* RhAs in Pnma: r2SCAN+rVV10 cell volume per atom 15 Å3/atom [experiment: volume 15.09 Å³/atom (diffraction)]
* orthorhombic Ti$_2$PbCaO$_6$ in Amm2: HSE06 cell volume per atom 13 Å3/atom